Calculations on CoNiP (space group #129) with DFT (LDA) (remark: without LO-TO splitting) yield a highest zone-center phonon of 513 cm-1.
With MACE-MPA-0 (machine-learned potential), we obtain for B₂AsSb (space group #160) (on the lattice of B2PSb) (remark: without LO-TO splitting) a highest zone-center phonon of 619 cm-1.
With DFT-PBEsol, we obtain for RaMgPH (space group P3m1) (remark: without LO-TO splitting) a highest zone-center phonon of 941 cm-1.
With HSE06+D3(BJ), we obtain for In₄TeSeS₂ (space group #160) (remark: without LO-TO splitting) a highest zone-center phonon of 273 cm-1.
With DFT-HSE06, we obtain for Tl3TeBr (space group C2/m) (+3% biaxial strain in the (100) plane, other dimensions held) (remark: without LO-TO splitting) a highest zone-center phonon of 93 cm-1.
Calculations on Zr₃S₄Te₂ (space group #156) (-3% biaxial strain in the (0001) plane, other dimensions held) with r²SCAN+D3(BJ) (remark: without LO-TO splitting) yield a highest zone-center phonon of 353 cm-1.
Calculations on CaPdAl₆ (space group #123) (-0.8% biaxial strain in the (001) plane) with MACE-MPA-0 (machine-learned potential) (remark: without LO-TO splitting) yield a highest zone-center phonon of 363 cm-1.
Calculations on ZrS3 (space group P21/m) (-2% uniaxial strain along [100]) with GFN1-xTB (tight binding) (remark: doubtful: it relaxed to a cell whose proportions differ from the given one's by over 8%; without LO-TO splitting) yield a highest zone-center phonon of 457 cm-1. When unstrained ZrS3 (P21/m) is measured, the highest zone-centre phonon is 525 cm⁻¹ (Raman).